Calculated properties

Crystal, Symmetry, Functional, Volume [Å³ per atom], lab value
rhombohedral Ga4Nb9C8, R-3m, r²SCAN, 13.0, -
cubic palladium difluoride (PdF2), Pa-3, r²SCAN0, 12.5, PdF2 (P42/mnm): volume 13.87 Å³/atom (diffraction)
monoclinic Bi6Cs2O3S6Cl2, C2/m, r²SCAN, 25.5, -
MgHgAl, P-3m1, r²SCAN, 20.4, -
monoclinic W4O11, P2/c, r²SCAN, 14.3, -
monoclinic Ga3InN4, Cm, r²SCAN+rVV10, 12.3, -
tetragonal Ga4Cd2Cu5Na, P4/mbm, r²SCAN, 15.6, -
tetragonal MgK2SiTe2S2, P-421m, r²SCAN, 28.7, -
Sr5Bi3O12, P-1, r²SCAN, 15.4, -
YCu7O12, Im-3, r²SCAN, 9.4, -
tetragonal InBeHgCuTe4, I-4, HSE06, 29.2, -
orthorhombic NiLaSi2, Cmcm, r²SCAN, 18.0, -
orthorhombic InCa3P3, Pnma, r²SCAN, 24.1, -
tetragonal Sr4GeTe2, I-42d, r²SCANh, 34.5, -
orthorhombic Pt2CsSb, Pmmn, r²SCAN+rVV10, 29.1, -
Ta4HgBi2, I4/mmm, r²SCAN, 23.8, -
cubic Ni3GeB, Im-3, r²SCAN, 11.0, -
orthorhombic Ti3S, Cmcm, r²SCAN, 15.0, -
orthorhombic barium metatantalate (BaTa2O6), Pbam, r²SCAN, 13.9, -
orthorhombic Si3C3H4, Imm2, r²SCANh, 10.9, -
orthorhombic ScBeCsSe3, Cmcm, r²SCAN, 26.9, -
CaN4, I41/amd, GGA-PBEsol, 15.7, -
tetragonal Zn25Cs2Te26, P-4m2, r²SCAN+rVV10, 28.9, -
monoclinic NH4TlGe2Cl6, P21, r²SCAN+rVV10, 20.6, -
NaNi17CuIn36Sn5, P1, r²SCAN, 19.5, -
rhombohedral TaLiB3, R-3m, r²SCAN+rVV10, 10.3, -
orthorhombic Be8B2Cl5F17, Pmm2, r²SCAN, 17.0, -
pyrochlore lutetium digermanate, Fd-3m, r²SCAN+rVV10, 10.7, Lu2Ge2O7 (P41212): volume 12.43 Å³/atom (diffraction)
tetragonal MoCaBa2O6, I4/m, r²SCAN+rVV10, 14.6, MoCaBa2O6 (Fm-3m): volume 14.71 Å³/atom (diffraction)
aurostibite (gold diantimonide), -, r²SCAN, 25.4, volume 24.60 Å³/atom (diffraction)
monoclinic Mn2Co4Cu3CsO12, C2/m, r²SCAN+U, 12.1, -
tetragonal InW2Ta3, P4/nmm, r²SCAN, 18.2, -